Calculated properties

PBE run on Mn2Sm2TbGe3 (Cmcm) finished: volume per atom = 21.2 Å³ per atom
PBEsol run on ScBi2RuO6 (R3) finished: total magnetic moment per atom = 0.10 μ_B/atom
PBE run on ordered Zr0.25Ti0.75O2 (Cm), (100) in-plane biaxial strain of -3% finished: volume per atom = 12.5 Å³ per atom
PBEsol run on wurtzite GaSb (P63mc), -3% biaxial strain in the (10-10) plane finished: frequency of the lowest Γ-point optical mode (negative values denote imaginary frequencies) = 25.52 cm⁻¹
PET-MAD-S 1.6 (machine-learned potential) run on Si-III finished: volume per atom = 18.4 Å³ per atom [experiment: volume = 18.26 Å³/atom (diffraction)]
PBEsol run on RuCoSnAl (P4mm), +2% biaxial strain in the (001) plane, other dimensions held finished: total magnetic moment per atom = 0.09 μ_B/atom
rev-vdW-DF2 run on Pb3SeO6 (P2_1/m), cell parameters taken from Pb3SO6 finished: ⟨d_NN⟩ = 1.969 angstrom
PBEsol run on WSe3 (P6/mmm) finished: electronic DOS in a window of about ±0.4 eV centered on the Fermi energy = 0.723 states/eV per atom, relative total energy (P4/ncc phase taken as zero) = 259.5 meV per atom